Computed values

Crystal	Symmetry	measured	Functional	Result
In$_{4}$AlP$_{5}$	I$\bar{4}$	Al0.2In0.8P (P63mc): band gap = 1.8 eV (nanostructure, 300 K, broad cathodoluminescence peak assigned to the shell)	HSE06	theoretical direct gap E$_{g}$^dir 1.87 eV
CsAuHg	Pnma	-	HSE06	theoretical direct gap E$_{g}$^dir 1.17 eV; theoretical E$_{g}$^SOC 1.08 eV